Simulation summary

We ran PBE on NaAlSi (space group P4/nmm) ((110) biaxial strain, ε = -0.5%) (remark: without LO-TO splitting) and found that its highest optical phonon frequency at Γ is 396 cm⁻¹.
We ran vdW-DF-cx on AlYO3 (space group P3m1) (at 2 GPa) (remark: without LO-TO splitting) and found that its highest optical phonon frequency at Γ is 698 cm⁻¹.
We ran EAM (force field) on iron palladium (space group Pm-3m) (remark: not the ground state; without LO-TO splitting) and found that its highest optical phonon frequency at Γ is 226 cm⁻¹.
When wurtzite SiGe (space group P63mc) (-0.8% biaxial strain in the (0001) plane) is calculated with PET-OMat-S (machine-learned potential) (remark: without LO-TO splitting), the highest optical phonon frequency at Γ is 404 cm⁻¹. When Si0.5Ge0.5 (diamond-type random alloy, Fd-3m) is measured, the highest zone-centre phonon is 490 cm⁻¹ (film, 300 K, Raman scattering).
We ran r²SCAN on NiAl2 (space group Immm) ((001) biaxial strain, ε = -0.8%) (remark: without LO-TO splitting) and found that its highest optical phonon frequency at Γ is 453 cm⁻¹.
We ran PBEsol on wurtzite aluminum nitride (remark: without LO-TO splitting) and found that its highest optical phonon frequency at Γ is 715 cm⁻¹. In experiments on AlN (F-43m), the highest zone-centre phonon is 646 cm⁻¹ (film, infrared spectroscopic ellipsometry).
When 1T-PtSe2 (space group P-3m1) (at 1 GPa) is calculated with PBE+D3(BJ) (remark: without LO-TO splitting), the highest optical phonon frequency at Γ is 218 cm⁻¹.
We ran PBEsol on rock-salt lead telluride (space group Fm-3m) ((001) biaxial strain, ε = +0.5%) (remark: without LO-TO splitting) and found that its highest optical phonon frequency at Γ is 45 cm⁻¹. Measurements on unstrained PbTe (rocksalt, Fm-3m) find a highest zone-centre phonon of 31.46 cm⁻¹ (296 K, inelastic neutron scattering).
We ran PBE on GaBNP (space group P3m1) (remark: without LO-TO splitting) and found that its highest optical phonon frequency at Γ is 857 cm⁻¹.
We ran PET-MAD-S 1.6+D3(BJ) (machine-learned potential) on zinc-blende aluminum antimonide (remark: without LO-TO splitting) and found that its highest optical phonon frequency at Γ is 310 cm⁻¹. Experiment gives AlSb (F-43m) a highest zone-centre phonon of 319 cm⁻¹ (infrared reststrahlen reflectivity).
We ran PBE on cubic tungsten trioxide ((001) biaxial strain, ε = +0.5%) (remark: without LO-TO splitting) and found that its highest optical phonon frequency at Γ is 567 cm⁻¹.
We ran MACE-MPA-0+D3(BJ) (machine-learned potential) on CuSbPCl (space group P3m1) (remark: without LO-TO splitting) and found that its highest optical phonon frequency at Γ is 241 cm⁻¹.
We ran PET-OMat-S (machine-learned potential) on ordered Sn0.625Si0.375 (space group R3m) (remark: without LO-TO splitting) and found that its highest optical phonon frequency at Γ is 326 cm⁻¹.
We ran PET-OMat-S+D3(BJ) (machine-learned potential) on TaSbMo2O11 (space group R3m) (remark: without LO-TO splitting) and found that its highest optical phonon frequency at Γ is 1003 cm⁻¹.
We ran PET-OMat-S (machine-learned potential) on ZrTiMoN3 (space group P3m1) (remark: without LO-TO splitting) and found that its highest optical phonon frequency at Γ is 549 cm⁻¹.
We ran GFN1-xTB (tight binding) on MoSSe (space group P-6m2) ((0001) biaxial strain, ε = +1%) (remark: doubtful: it relaxed to a cell whose proportions differ from the given one's by over 8%; without LO-TO splitting) and found that its highest optical phonon frequency at Γ is 384 cm⁻¹. Measurements on MoSSe (P3m1) find a highest zone-centre phonon of 442 cm⁻¹ (film, 1 layer, 10 K, Raman).
When PZT 50/50 (space group P4mm) ((001) biaxial strain, ε = -1.2%) is calculated with PET-OMat-S (machine-learned potential) (remark: without LO-TO splitting), the highest optical phonon frequency at Γ is 812 cm⁻¹.
When InGaSeTe (space group P-6m2) (uniaxial strain ∥ [11-20]: +3.6%) is calculated with PBE+D3(BJ) (remark: without LO-TO splitting), the highest optical phonon frequency at Γ is 270 cm⁻¹.
When a nanosheet of zirconium disulfide (+1.5% uniaxial strain along the shortest lattice vector, other dimensions fixed) is calculated with LDA (remark: without LO-TO splitting), the highest optical phonon frequency at Γ is 344 cm⁻¹.
We ran PET-MAD-S 1.6 (machine-learned potential) on BC2As (space group Pmm2) (-1% biaxial strain in the (100) plane) (remark: without LO-TO splitting) and found that its highest optical phonon frequency at Γ is 996 cm⁻¹.
When InGaZnO4 (space group R3m) is calculated with LDA (remark: without LO-TO splitting), the highest optical phonon frequency at Γ is 654 cm⁻¹.
When ZrTaN2 (space group P-3m1) is calculated with PBEsol (remark: without LO-TO splitting), the highest optical phonon frequency at Γ is 514 cm⁻¹.
When BYNO (space group Fm-3m) ((111) biaxial strain, ε = -0.5%) is calculated with r²SCAN (remark: without LO-TO splitting), the highest optical phonon frequency at Γ is 814 cm⁻¹. As measured, unstrained Ba2YNbO6 (Fm-3m) has a highest zone-centre phonon of 806 cm⁻¹ (powder, Raman).
When antimony trisulfide (space group R-3m) ((0001) biaxial strain, ε = +1.5%) is calculated with LDA (remark: without LO-TO splitting), the highest optical phonon frequency at Γ is 284 cm⁻¹.
When TaNbB2 (space group R-3m) is calculated with PBE (remark: without LO-TO splitting), the highest optical phonon frequency at Γ is 684 cm⁻¹.
When ordered Ta0.5Nb0.5Mo (space group P2/m) is calculated with PBEsol (remark: without LO-TO splitting), the highest optical phonon frequency at Γ is 243 cm⁻¹.
When Fe4Ni (space group Fmmm) is calculated with PET-OMat-S (machine-learned potential) (remark: without LO-TO splitting), the highest optical phonon frequency at Γ is 295 cm⁻¹.
We ran PBEsol on a nanosheet of HfSeTe (biaxially strained in plane by +0.75%) (remark: without LO-TO splitting) and found that its highest optical phonon frequency at Γ is 207 cm⁻¹.
When K2Ca2AsBi (space group P4mm) is calculated with LAK (remark: without LO-TO splitting), the highest optical phonon frequency at Γ is 229 cm⁻¹.
We ran LDA on GaInN2 (space group P-4m2) (at 1.5 GPa) (remark: without LO-TO splitting) and found that its highest optical phonon frequency at Γ is 634 cm⁻¹.
We ran PBEsol on NaCl-type tin antimonide ((001) biaxial strain, ε = +0.8%) (remark: without LO-TO splitting) and found that its highest optical phonon frequency at Γ is 95 cm⁻¹.
We ran PBEsol on Al4Sb3N (space group P-43m) (remark: without LO-TO splitting) and found that its highest optical phonon frequency at Γ is 482 cm⁻¹.